crystal & space group & system & method & cell volume per atom [A^3/atom] & experimental value \\
\hline
KSmSe2 & R-3m & - & DFT-HSE06 & 31.2 & - \\
wurtzite GaN & P63mc & +1.2% uniaxial strain along [11-20] & DFT-r2SCAN & 11.5 & unstrained GaN (P63mc): volume = 11.52 Å³/atom (diffraction) \\